At the DFT-PBEsol level, Ga3AlO6 (space group R3) (+0.75% uniaxial strain along [0001]) shows a lowest zone-center optical phonon frequency (negative if imaginary) of 163.1 cm⁻¹, a ⟨ε∞⟩ of 4.068, an orientationally averaged refractive index in the long-wavelength limit of 2.017 and a refractive index difference ne − no of -0.020.
According to DFT-PBE, MoRu3 (space group P-6m2) has a unit-cell parameter a of 2.743 angstrom, a lattice constant c of 8.736 angstrom, a density of 11.64 g/cm3, an average nearest-neighbor distance of 2.679 angstrom, a minimum distance from Mo to its nearest neighbors of 2.735 angstrom and a distance from Mo to its farthest first-shell neighbor of 2.743 angstrom.
At the DFT-PBEsol level, Ta2O5 (space group Cm) (+3% shear strain between [010] and [001]) shows a hole eff. mass (directional harmonic avg.) of 2.304 m₀, a strain energy Es of 2.282 meV per atom and a tangential stress of 1.872 GPa.
At the DFT-HSE06 level, Pb2SnTiO6 (space group Fm-3m) (at 3 GPa) shows a calculated band-gap energy of 4.29 eV.
At the SCAN level, BaAl4 (space group I4/mmm) shows a cell volume per atom of 23.4 A^3/atom.
At the PET-MAD-S 1.6 (machine-learned potential) level, a free-standing 2D crystal of SnSeTe shows an E_f of 0.03 eV per atom.
At the DFT-PBE level, Pb4S2SeTe (space group Cmmm) (+2% uniaxial strain parallel to [010]) (remark: doubtful: the gap is so narrow that the bands may be crossed or inverted) shows a calculated Eg (direct) of 0.140 eV.
At the DFT-PBEsol level, MgZnO2 (space group R-3m) (+2% uniaxial strain parallel to [1-100]) shows a cell volume per atom of 9.6 A^3/atom.
According to DFT-r2SCAN, anatase titania (-1.5% (100) biaxial strain) has a lattice constant c of 9.440 angstrom, a density of 3.947 g/cm3, an average nearest-neighbor distance of 1.919 angstrom, a minimum distance from Ti to its nearest neighbors of 1.906 angstrom, a distance from Ti to its farthest first-shell neighbor of 2.002 angstrom and a relative change in the (100) interplanar spacing of 1.270 %. Experimentally, unstrained TiO2 (anatase, I41/amd) has a = 3.785, c = 9.513 Å (powder, diffraction database) and a density of 3.79 g/cm³ (single crystal).
According to GW (G0W0 from PBEsol), ScAlO3 (space group C2/c) has a calculated band-gap energy of 6.43 eV.
According to DFT-r2SCAN, MgCdHgTe3 (space group P3m1) has a single-crystal elastic constant C33 of 64.23 GPa, a single-crystal elastic constant C44 of 11.96 GPa, a ν (Hill average) of 0.343, an isotropic aggregate VP of 3.179 km s⁻¹, a vt (polycrystal) of 1.555 km s⁻¹ and a Debye temperature from elastic constants of 159.4 K.
At the DFT-PBE level, a sheet of SnSe2 (remark: without LO-TO splitting) shows a top zone-centre optical mode of 249 cm⁻¹.
According to PW91, a free-standing 2D crystal of Nb2SeTe3 has a WF of 5.13 eV.
At the DFT-r2SCAN level, alpha-cesium tin triiodide (space group Pm-3m) shows a cell volume per atom of 48.7 A^3/atom. Experiment gives CsSnI3 (Pnma) a volume of 43.59 Å³/atom (300 K, diffraction).
According to DFT-PBE, CsBa2AsCl2 (space group P-6m2) has an incompressibility of 21 GPa.
According to DFT-PBEsol, wurtz-stannite Li2CdSnS4 (+3.6% (001) biaxial strain) has a calculated band-gap energy of 1.61 eV. In the lab, unstrained Li2CdSnS4 (orthorhombic, Pmn21) shows a band gap of 3.26 eV.
At the DFT-PBE level, HfMoN2 (space group P-6m2) (at a pressure of 12 GPa) shows a calculated band-gap energy of 0.00 eV.
According to DFT-PBEsol, Mn2SSe (space group P-6m2) (remark: without LO-TO splitting) has a top zone-centre optical mode of 276 cm⁻¹.
At the Tersoff (force field) level, Si (space group C2/m) (+3.6% uniaxial strain along [100], other dimensions held) (remark: without LO-TO splitting) shows a top zone-centre optical mode of 592 cm⁻¹. Experimentally, unstrained Si (Fd-3m) has a highest zone-centre phonon of 523 cm⁻¹ (298 K, Raman scattering).
At the MACE-MPA-0 (machine-learned potential) level, stannite Cu2HgSiTe4 (space group I-42m) (-3.6% biaxial strain in the (001) plane) (remark: without LO-TO splitting) shows a top zone-centre optical mode of 332 cm⁻¹.
At the PBEsol+D3 level, antimony(III) oxide fluoride (SbOF) (space group P2_1/c) shows a cell volume per atom of 14.7 A^3/atom. When SbOF (Pnma) is measured, the volume is 16.62 Å³/atom (diffraction).
At the DFT-PBEsol level, SnSi4C5 (space group R3m) (+1.5% uniaxial strain parallel to [11-20]) shows an electron effective mass of 0.37 m₀.
At the SevenNet-0 (machine-learned potential) level, HfNbCl6 (space group Fm-3m) shows a shear modulus (VRH average) of 15.81 GPa, a Young's modulus E in the Hill approximation of 41.39 GPa, a single-crystal elastic constant C11 of 93.05 GPa, a single-crystal elastic constant C12 of 7.62 GPa, a single-crystal elastic constant C44 of 6.91 GPa and a ν (Hill average) of 0.309.
At the DFT (LDA) level, Pb2SeS (space group P4mm) (remark: doubtful: it includes the strain energy of another functional's geometry) shows an E_f of -0.53 eV per atom.